Calculated properties

With r2SCAN, we obtain for the (001) surface of Sr4GeN4 (P21/c) a surface energy per unit area of 0.76 J/m^2.

Calculations on elpasolite K$_{2}$NaCrF$_{6}$ with r2SCAN+U (remark: the magnetic order is undecided) yield a magnetization M of 0.30 μB/atom.

With r2SCAN, we obtain for the (001) Cu$_{2}$ZnGeTeS$_{3}$ surface (Cm) a surface energy per unit area of 0.42 J/m^2.

With r2SCAN+U, we obtain for β′-LiNiPO$_{4}$ a calculated band gap E$_{g}$ of 3.80 eV. Experimentally, LiNiPO4 (Pnma) has an optical gap of 5.1 eV (powder, main absorption edge in diffuse reflectance).

Calculations on Er5As4Se (Immm) with r2SCAN (remark: 4f moments left out) yield a magnetization M of 0.00 μB/atom.

With HSE06, we obtain for orthorhombic InS a calculated band gap E$_{g}$ of 1.80 eV. In experiments on it, the band gap is 2.07 eV (β, orthorhombic, indirect).

With HSE06, we obtain for CuZn$_{2}$GaTe$_{4}$ (I-42m) an a-axis lattice thermal conductivity at room temperature (BTE, HSE06) of 10.51 W/m-K, a lattice thermal conductivity along the b axis at room temperature from the Boltzmann transport equation with HSE06 of 10.51 W/m-K, a lattice part of the thermal conductivity parallel to c at room temperature (Boltzmann transport theory, HSE06 hybrid DFT) of 10.97 W/m-K, a phonon mean free path at 50% cumulative lattice thermal conductivity at room temperature (BTE, HSE06) of 187.1 nm, an average isotopically pure lattice thermal conductivity at room temperature (BTE, HSE06) of 10.90 W/m-K and a relative weight of the four-phonon channel in the scattering of phonons that carry heat, from HSE06-based Boltzmann transport at room temperature of 14.7 %.

Calculations on NiIrSbO$_{6}$ (P4$_{2}$nm) with r2SCAN+U yield a bulk modulus of 215 GPa.

Calculations on SrPd$_{2}$Ga$_{2}$ (P4/nmm) with r2SCAN yield an average volume per atom of 19.9 Å^3/atom.

With r2SCANh, we obtain for Ag$_{2}$HgSiSe$_{4}$ (Pmn2$_{1}$) a magnetization M of 0.00 μB/atom.

Calculations on rutile RuO$_{2}$ with time-dependent r2SCAN yield a main EELS peak energy (TDDFT) of 31.4 eV.

With r2SCAN+DMFT at 600 K with U = 6.3 eV, J = 0.4 eV and a fixed double counting, we obtain for Fe$_{2}$Be (I4/mcm) (u: 6.3, j: 0.4, double counting: fixed, bands: r2scan, kelvin: 600) (remark: with mostly assumed scattering) a paramagnetic-state electron thermal conductivity at 600 K from dynamical mean-field theory of 25.6 W/m-K.

Calculations on the (10-11) wurtsalt ZnZrN$_{2}$ surface (P3m1) with r2SCAN (remark: may be polar) yield a surface energy per unit area of 1.62 J/m^2.

With r2SCAN+U, we obtain for CdNi$_{2}$F$_{6}$ (P-31m) a formation energy from the elements of -2.36 eV/atom.

Calculations on the (0001) surface of Li2CeP2 (P-3m1) with r2SCAN+rVV10 yield an IP of 3.85 eV.

Calculations on ZnAlAsSe (Pmn2$_{1}$) with HSE06 yield a calculated band gap E$_{g}$ of 2.42 eV.

Calculations on Al$_{2}$MoO$_{6}$ (P4$_{2}$/mnm) with r2SCAN yield an average volume per atom of 9.6 Å^3/atom.

Calculations on Y$_{2}$SiI$_{2}$ (R-3m) with r2SCAN+D4 yield a magnetization M of 0.00 μB/atom.

With HSE06, we obtain for MgFeO$_{4}$ (P2/c) a calculated lowest direct bandgap of 1.73 eV.

With r2SCAN, we obtain for MgZr(BO$_{3}$)$_{2}$ (R-3) a maximum directional lattice thermal conductivity at room temperature from the Boltzmann transport equation with r2SCAN of 9.93 W/m-K.

Calculations on CaAg$_{4}$Al (Cmmm) with r2SCAN yield a formation energy from the elements of -0.22 eV/atom.

With the bands' velocities (r2SCAN, with PBEsol's spin-orbit correction), we obtain for AlB2-type HfB2 (P6/mmm) a r2SCAN plasma energy including any spin-orbit correction of 4.63 eV.

Calculations on Ca$_{2}$Ni$_{7}$P$_{4}$ (Pmn2$_{1}$) with r2SCAN yield a crystallographic density D$_{x}$ of 5.93 g/cc, an energy above the convex hull of competing phases of -18 meV atom⁻¹, an atomization energy per atom of 4.66 eV/atom and a density of states at the Fermi level of 0.55 per eV per atom.

With r2SCAN+rVV10, we obtain for SrGa$_{4}$Se$_{7}$ (Pc) (temperature: 300, grain: 20) a c-axis lattice thermal conductivity at room temperature from the Boltzmann transport equation with r2SCAN of 0.56 W/m-K.

With r2SCAN+rVV10, we obtain for In4PbBi3 (I4/mcm) a photon-energy span of the hyperbolic band of 0.00 eV, a chroma C* of 1, a L* of 92, a CIE a* of -1, a color coordinate b* of 1 and a minimum ħω_p over polarizations of 2.59 eV.

With r2SCAN, we obtain for CaIr$_{2}$Ga$_{2}$ (P4/nmm) a magnetization M of 0.00 μB/atom.

Calculations on TiNbAlC (P63mc) with r2SCAN yield a crystallographic density D$_{x}$ of 5.27 g/cc, an energy above the convex hull of competing phases of 1 meV atom⁻¹, an atomization energy per atom of 6.29 eV/atom and a density of states at the Fermi level of 0.32 per eV per atom.

With r2SCAN+U, we obtain for Gd3CuO6 (Cmmm) (remark: without LO-TO splitting) a highest optical phonon frequency at Γ of 628 1/cm.

With Boltzmann equation in the hybrid HSE06, we obtain for Zr3Al3N (Fd-3m) (remark: without scattering by electrons; metallic, and in good metals electrons carry most of the heat; the lattice part leaves out scattering by electrons, so may be too high) a lattice thermal conductivity anisotropy ratio κ$_{max}$/κ$_{min}$ at room temperature (BTE, HSE06) of 1.00, a κ$_{L}$ along the lowest-κ direction at room temperature (HSE06, BTE) of 8.83 W/m-K and a HSE06 lattice thermal conductivity κ$_{lat}$ at room temperature, averaged over x, y and z of 8.83 W/m-K.

Calculations on ilmenite-type MnSnO$_{3}$ (R-3) with r2SCAN yield a formation energy from the elements of -1.87 eV/atom.

Calculations on spinel CuIn$_{5}$S$_{8}$ with DD-RSH-CAM with spin-orbit coupling yield a calculated band gap E$_{g}$ of 1.59 eV. As measured, CuIn5S8 (alloy, Fd-3m) has a band gap of 1.3 eV (optical absorption).

With Meep, on r2SCAN, we obtain for Ruddlesden-Popper Sr$_{3}$Mo$_{2}$O$_{7}$ (I4/mmm) an image contrast of the mask's dense lines of 99.9 % and a mask's best-focus shift between two pitches of 15.8 nm.